DFT results

At the HSE06 level, Ba2TlSbO6 (space group I4/m, tetragonal) (at 12 GPa) shows a unit-cell parameter a of 5.755 Å, a c-axis length of 8.286 Å, a volumetric mass density of 8.432 g/cc, a nearest-neighbor distance averaged over all atoms of 2.123 Å, a d_min(O–first shell) of 1.950 Å and a longest O–neighbour distance in the first coordination sphere of 2.162 Å.

At the r²SCAN+D3(BJ) level, ZrSn2S5Se (space group P3m1, trigonal) (-1.6% biaxial strain in the (0001) plane) shows a unit-cell parameter a of 3.631 Å, a c-axis length of 18.05 Å, a volumetric mass density of 4.574 g/cc, a nearest-neighbor distance averaged over all atoms of 2.570 Å, a d_min(Se–first shell) of 2.655 Å and a longest Se–neighbour distance in the first coordination sphere of 2.655 Å.

According to HSE06+D3, VSeBr (space group P2_1/m, monoclinic) (at 2 GPa) has a unit-cell parameter a of 5.998 Å, a b lattice parameter of 3.601 Å, a c-axis length of 6.068 Å, a volumetric mass density of 5.316 g/cc, a nearest-neighbor distance averaged over all atoms of 2.467 Å and a d_min(Se–first shell) of 2.389 Å.

In experiments on InSb (P63mc), a = 4.571, c = 7.522 Å (nanostructure, X-ray diffraction). In experiments on unstrained InSb (cubic, F-43m), the density is 5.74 g/cm³ (at the melting point). According to r2SCAN, wurtzite indium monoantimonide (space group P6_3mc, hexagonal) (-0.75% uniaxial strain along [0001]) has a unit-cell parameter a of 4.630 Å, a c-axis length of 7.553 Å, a volumetric mass density of 5.603 g/cc, a nearest-neighbor distance averaged over all atoms of 2.834 Å, a d_min(Sb–first shell) of 2.834 Å and a longest Sb–neighbour distance in the first coordination sphere of 2.836 Å.

At the r2SCAN level, BeZn3S2Se2 (space group Cmm2, orthorhombic) (+0.5% biaxial strain in the (001) plane) shows a unit-cell parameter a of 7.654 Å, a b lattice parameter of 7.698 Å, a c-axis length of 5.368 Å, a volumetric mass density of 4.486 g/cc, a nearest-neighbor distance averaged over all atoms of 2.258 Å and a d_min(Be–first shell) of 2.161 Å.

At the r2SCAN level, Ti3Mo2 (space group R-3m, rhombohedral) (+1% biaxial strain in the (0001) plane) shows a unit-cell parameter a of 4.539 Å, a c-axis length of 13.78 Å, a volumetric mass density of 6.796 g/cc, a nearest-neighbor distance averaged over all atoms of 2.647 Å, a d_min(Ti–first shell) of 2.697 Å and a longest Ti–neighbour distance in the first coordination sphere of 3.220 Å.

At the r2SCAN level, IrPdNi2Si2 (space group P4mm, tetragonal) shows a unit-cell parameter a of 3.496 Å, a c-axis length of 6.054 Å, a volumetric mass density of 10.60 g/cc and a nearest-neighbor distance averaged over all atoms of 2.325 Å.

At the r2SCAN level, Na2LaBiS4 (space group P2/m, monoclinic) shows a unit-cell parameter a of 7.093 Å, a b lattice parameter of 4.138 Å, a c-axis length of 7.155 Å, a volumetric mass density of 4.384 g/cc, a nearest-neighbor distance averaged over all atoms of 2.877 Å and a conventional-cell β of 109.7 degrees.

According to r2SCAN, NiCuTe (space group F-43m, cubic) has a unit-cell parameter a of 5.825 Å, a volumetric mass density of 8.394 g/cc and a nearest-neighbor distance averaged over all atoms of 2.522 Å.

At the HSE06 level, CuAl2AsSe2 (space group I-4m2, tetragonal) shows a unit-cell parameter a of 3.960 Å, a c-axis length of 17.04 Å, a volumetric mass density of 4.355 g/cc and a nearest-neighbor distance averaged over all atoms of 2.433 Å.

At the PBEsol level, AgMnInS3 (space group P1) shows a unit-cell parameter a of 3.963 Å, a b lattice parameter of 5.659 Å, a c-axis length of 6.902 Å, a volumetric mass density of 4.617 g/cc, a nearest-neighbor distance averaged over all atoms of 2.384 Å and a d_min(S–first shell) of 2.321 Å.

According to HSE06, K2IClF2 (space group I4mm, tetragonal) has a unit-cell parameter a of 3.932 Å, a c-axis length of 20.35 Å, a volumetric mass density of 2.939 g/cc, a nearest-neighbor distance averaged over all atoms of 2.475 Å and an I–neighbour distance averaged over the 2 closest atoms of 2.369 Å.

According to PBEsol, TaRu3Ge2 (space group P4/mmm, tetragonal) has a unit-cell parameter a of 2.992 Å, a c-axis length of 9.453 Å, a volumetric mass density of 12.35 g/cc, a nearest-neighbor distance averaged over all atoms of 2.601 Å, a d_min(Ge–first shell) of 2.562 Å and a longest Ge–neighbour distance in the first coordination sphere of 2.608 Å.

At the PBEsol level, VPd (space group Pmma, orthorhombic) (+0.75% uniaxial strain along [100]) shows a unit-cell parameter a of 4.355 Å, a b lattice parameter of 2.648 Å, a c-axis length of 4.747 Å, a volumetric mass density of 9.548 g/cc, a nearest-neighbor distance averaged over all atoms of 2.648 Å and a d_min(Pd–first shell) of 2.648 Å.

Experiment gives ZnAs2 (P21/c) a density of 5.08 g/cm³. According to r2SCAN, zinc diarsenide (space group P-3m1, trigonal) has a unit-cell parameter a of 3.671 Å, a c-axis length of 4.860 Å, a volumetric mass density of 6.300 g/cc, a nearest-neighbor distance averaged over all atoms of 2.644 Å and a Zn–neighbour distance averaged over the 6 closest atoms of 2.693 Å.

According to PBEsol, Sn5Ge2Si3 (space group R3m, rhombohedral) (at 2 GPa) has a unit-cell parameter a of 4.186 Å, a c-axis length of 52.65 Å, a volumetric mass density of 5.132 g/cc, a nearest-neighbor distance averaged over all atoms of 2.542 Å, a d_min(Ge–first shell) of 2.521 Å and a longest Ge–neighbour distance in the first coordination sphere of 2.630 Å.

According to rVV10, O1-nickel(IV) oxide has a unit-cell parameter a of 2.843 Å, a volumetric mass density of 5.025 g/cc, a nearest-neighbor distance averaged over all atoms of 1.896 Å and an O–neighbour distance averaged over the 3 closest atoms of 1.896 Å.

At the r2SCAN level, Sc2InN3 (space group P-3m1, trigonal) shows a unit-cell parameter a of 3.240 Å, a c-axis length of 7.838 Å, a volumetric mass density of 5.752 g/cc, a nearest-neighbor distance averaged over all atoms of 2.266 Å, a d_min(In–first shell) of 2.318 Å and a longest In–neighbour distance in the first coordination sphere of 2.318 Å.

At the HSE06 level, Rb2CsKAg4S4 (space group C2/m) shows a unit-cell parameter a of 21.22 Å, a b lattice parameter of 4.393 Å, a c-axis length of 7.642 Å, a volumetric mass density of 4.499 g/cc, a nearest-neighbor distance averaged over all atoms of 2.856 Å and a conventional-cell β of 110.8 degrees.

According to r2SCAN, Cd3Hg2S4Te (space group Imm2, orthorhombic) (-3% biaxial strain in the (100) plane) has a unit-cell parameter a of 4.160 Å, a b lattice parameter of 4.426 Å, a c-axis length of 28.87 Å, a volumetric mass density of 6.212 g/cc, a nearest-neighbor distance averaged over all atoms of 2.566 Å and a d_min(Hg–first shell) of 2.556 Å.

According to r2SCAN, Ga2AlPSb2 (space group P3m1, trigonal) has a unit-cell parameter a of 4.192 Å, a c-axis length of 10.30 Å, a volumetric mass density of 4.670 g/cc and a nearest-neighbor distance averaged over all atoms of 2.510 Å.

According to r2SCAN, Y3IrPd2Al3 (space group P-62m, hexagonal) has a unit-cell parameter a of 7.035 Å, a c-axis length of 4.132 Å, a volumetric mass density of 7.057 g/cc and a nearest-neighbor distance averaged over all atoms of 2.752 Å.

According to HSE06, In2Al3P5 (space group I-4m2, tetragonal) (at 3 GPa) has a unit-cell parameter a of 3.944 Å, a c-axis length of 27.91 Å, a volumetric mass density of 3.562 g/cc, a nearest-neighbor distance averaged over all atoms of 2.401 Å, a d_min(P–first shell) of 2.356 Å and a longest P–neighbour distance in the first coordination sphere of 2.503 Å.

At the r2SCAN level, Sc6Ga2O (space group Fm-3m, cubic) shows a unit-cell parameter a of 8.756 Å, a volumetric mass density of 4.207 g/cc and a nearest-neighbor distance averaged over all atoms of 2.384 Å.

Measurements on Bi2Te2S (R-3m) find a = 4.238, c = 29.589 Å (tetradymite) and a density of 7.237 g/cm³ (tetradymite, natural mineral). According to r²SCAN+rVV10, tetradymite (Bi2Te2S) has a unit-cell parameter a of 4.257 Å, a c-axis length of 30.43 Å, a volumetric mass density of 7.357 g/cc, a nearest-neighbor distance averaged over all atoms of 3.016 Å, a d_min(Te–first shell) of 3.031 Å and a longest Te–neighbour distance in the first coordination sphere of 3.031 Å.

At the rVV10 level, TaN2F4 (space group P-1, triclinic) (+1.5% uniaxial strain along [001]) shows a unit-cell parameter a of 3.439 Å, a b lattice parameter of 4.595 Å, a c-axis length of 7.548 Å, a volumetric mass density of 3.977 g/cc, a nearest-neighbor distance averaged over all atoms of 1.727 Å and a d_min(N–first shell) of 1.104 Å.

In the lab, V2O5 (Pmmn) shows a density of 3.34 g/cm³. At the r2SCAN level, V2O5 (space group P-1) shows a unit-cell parameter a of 4.330 Å, a b lattice parameter of 6.520 Å, a c-axis length of 6.667 Å, a volumetric mass density of 3.319 g/cc, a nearest-neighbor distance averaged over all atoms of 1.664 Å and a d_min(O–first shell) of 1.575 Å.

As measured, unstrained SiC (6H, P63mc) has a = 3.081, c = 15.117 Å. As measured, unstrained SiC (α (6H), P63mc) has a density of 3.2 g/cm³. At the r2SCAN level, 6H-carborundum (+2.4% biaxial strain in the (0001) plane) shows a unit-cell parameter a of 3.151 Å, a c-axis length of 15.04 Å, a volumetric mass density of 3.087 g/cc, a nearest-neighbor distance averaged over all atoms of 1.893 Å, a d_min(C–first shell) of 1.891 Å and a longest C–neighbour distance in the first coordination sphere of 1.922 Å.

According to r2SCAN, ScGaAl2N4 (space group R3m) (+1.5% biaxial strain in the (0001) plane) has a unit-cell parameter a of 3.241 Å, a c-axis length of 31.48 Å, a volumetric mass density of 3.908 g/cc, a nearest-neighbor distance averaged over all atoms of 1.938 Å, a d_min(Sc–first shell) of 2.039 Å and a longest Sc–neighbour distance in the first coordination sphere of 2.129 Å.

At the r²SCAN+D3(BJ) level, LaTeCl (space group Pmmn, orthorhombic) shows a unit-cell parameter a of 4.490 Å, a b lattice parameter of 6.282 Å, a c-axis length of 7.940 Å, a volumetric mass density of 4.477 g/cc, a nearest-neighbor distance averaged over all atoms of 2.941 Å and a Te–neighbour distance averaged over the 4 closest atoms of 3.211 Å.

According to r2SCAN, In2Al3As5 (space group Imm2, orthorhombic) has a unit-cell parameter a of 4.129 Å, a b lattice parameter of 20.64 Å, a c-axis length of 5.846 Å, a volumetric mass density of 4.567 g/cc and a nearest-neighbor distance averaged over all atoms of 2.491 Å.

According to r2SCAN, MgZrFe4 (space group F-43m, cubic) has a unit-cell parameter a of 7.015 Å, a volumetric mass density of 6.520 g/cc and a nearest-neighbor distance averaged over all atoms of 2.612 Å.